In<sub>4</sub>NP<sub>2</sub>Sb in #115; PBEsol; volume 25 Å³ per atom
cubic perovskite PbSnO<sub>3</sub>, under 6 GPa pressure; SevenNet-l3i5 (machine-learned potential); volume 13 Å³ per atom [experiment: PbSnO3 (Fd-3m) at ambient pressure: volume 15.39 Å³/atom (diffraction)]
Ga2PN in Ima2, C2 order; LDA; volume 15 Å³ per atom
TaNb<sub>6</sub>N<sub>7</sub> in #187, +2.4% biaxial strain parallel to (0001); MACE-MPA-0 (machine-learned potential); volume 11 Å³ per atom
GaB<sub>4</sub>P<sub>5</sub> in #8; PBE+D3(BJ); volume 13 Å³ per atom
Ge<sub>3</sub>SnS<sub>2</sub>Te<sub>2</sub> in #123, under 0.5 GPa pressure; r²SCAN; volume 25 Å³ per atom
W2C in Pbcn, +0.8% uniaxial strain along [001]; PET-MAD-S 1.6 (machine-learned potential); volume 12 Å³ per atom
Ge<sub>2</sub>SeTe in #8, +1% biaxial strain parallel to (010); PBEsol; volume 24 Å³ per atom
HfO<sub>2</sub> in #12, -1.6% biaxial strain parallel to (100); r²SCAN; volume 14 Å³ per atom [experiment: unstrained HfO2 (P21/c): volume 11.53 Å³/atom (diffraction)]
NiVTe<sub>4</sub> in #11, uniaxial [010] strain of +2.4%; MACE-MPA-0 (machine-learned potential); volume 26 Å³ per atom
Ga<sub>3</sub>AlN<sub>4</sub> in #8; GFN1-xTB (tight binding); volume 13 Å³ per atom
MgZn2Te3 in Cm, +3% uniaxial strain along [100]; PBEsol; volume 30 Å³ per atom